We ran PET-OMat-S (machine-learned potential) on Zr2MnAg (space group P4/mmm) (at 7.5 GPa) and found that its atomic volume is 17.4 Å3/atom.
When Al2MgO6Sn (space group No. 146) is calculated with SevenNet-l3i5 (machine-learned potential), the atomic volume is 10.1 Å3/atom.
We ran HSE06 on BaCu3O4 (space group No. 65) (under uniaxial strain of -2.25% in the [100] direction) (remark: doubtful) and found that its largest local magnetic moment (spin contribution) is 0.644 Bohr magnetons.
We ran r2SCAN on Cu2SiSe3 (space group Cc) (+2.25% biaxial strain in the (010) plane, other dimensions held) and found that its mean distance to the closest neighbouring atom is 2.344 Å, its minimum distance from Si to its nearest neighbors is 2.279 Å and its largest Si–ligand distance in the first coordination shell is 2.452 Å.
When AgAuIn8 (space group No. 21) is calculated with MS2 (remark: doubtful: it includes the strain energy of another functional's geometry), the formation energy from the elements is -0.06 eV/atom.
We ran r2SCAN on AgIn2LiSe4 (space group No. 82) and found that its calculated energy band gap is 1.28 eV.
When AlFe3Ge2 (space group No. 191) ((0001)-layered antiferromagnetic order) is calculated with rMS-RPBEl (remark: doubtful: it includes the strain energy of another functional's geometry), the E − E_FM (reference started ferromagnetic) is -13.50 meV per Fe atom.
We ran LDA on C10H2I2O2S2 (space group No. 14) (at 1.5 GPa) and found that its calculated energy band gap is 0.67 eV.
We ran r2SCAN on AlAu3 (space group No. 139) and found that its calculated density is 15.35 g/cc, its mean distance to the closest neighbouring atom is 2.841 Å, its a-axis lattice constant is 4.018 Å, its c-axis lattice parameter is 8.281 Å and its mean bond length between the Au site and its 12 nearest neighbours is 2.870 Å.
When AgBi2Sb (space group Pmmm) is calculated with BEEF-vdW, the DOS within ~0.2 eV of E_F is 0.481 states/eV per atom.
When Cu3Al (space group P63/mmc) (-2.25% biaxial strain in the (10-10) plane) is calculated with vdW-DF-cx, the DOS within ~0.2 eV of E_F is 0.302 states/eV per atom.
When Rh (space group No. 63) is calculated with MEAM (force field), the atomic volume is 13.9 Å3/atom. As measured, Rh (Fm-3m) has a volume of 13.75 Å³/atom (diffraction).
We ran PET-MAD-S 1.6 (machine-learned potential) on Ti2C (space group P-3m1) and found that its elastic stiffness constant C11 is 315.3 GPa, its elastic stiffness constant C12 is 88.86 GPa, its elastic stiffness constant C13 is 50.32 GPa, its elastic stiffness constant C33 is 284.2 GPa and its elastic stiffness constant C44 is -23.82 GPa.
When Sr2CN2Cl2 (space group P-3m1) is calculated with r2SCAN (remark: doubtful), the harmonic mean of the directional hole effective masses is 3.141 m₀.
We ran PBEsol+D3(BJ) on C4O2Se4 (space group P21/c) (+1.5% biaxial strain in the (010) plane) and found that its harmonic mean of the directional hole effective masses is 4.427 m₀.
When Au3Cu (space group No. 59) is calculated with HSE06, the bulk modulus K is 140 GPa.